Simulation summary

Task: estimate the r2SCAN meta-GGA result for Pd2MnGa (Fm-3m) (at 10 GPa).
Answer: magnetization M 1.1 μB/atom

Task: estimate the DD-RSH-CAM result for Sn2TiO4 (P42/mbc, no. 135) (uniaxially strained by +3% along [110], zero transverse strain).
Answer: calculated Eg 2.5 eV
As measured, Sn2TiO4 (P42/mbc) has an optical gap of 1.5 eV (roughly, the onset of the photovoltage, at an unstated temperature, by surface photovoltage spectroscopy, on a powder).